First-principles data

compound	space group	case	experiment	method	remark	atomic volume [Å^3/atom]
Ni2PtTi	P4/mmm, No. 123	-	-	mBEEF	-	12.5
Pd3Rh2	R-3m, No. 166	at 2 gigapascals	-	r²SCAN	-	14.4
hexagonal OZr	-	-	OZr (Fm-3m): volume = 12.33 Å³/atom (diffraction)	TPSS	-	12.9
AlGd3O	P-4m2, No. 115	at 6 gigapascals	-	GGA-PBEsol	-	19.8
CdPb2Se4Sn	R-3m, No. 166	-	-	HSE06	-	27.2
C16H12Se2	P2_1, No. 4	-	-	SevenNet-l3i5+D3(BJ) (machine-learned potential)	-	10.8
NbO8VY2	I-4m2, No. 119	-	-	GGA-PBEsol	-	13.7
BaFeO6Rh	P312, No. 149	at 4.5 gigapascals	-	r²SCAN	doubtful	13.4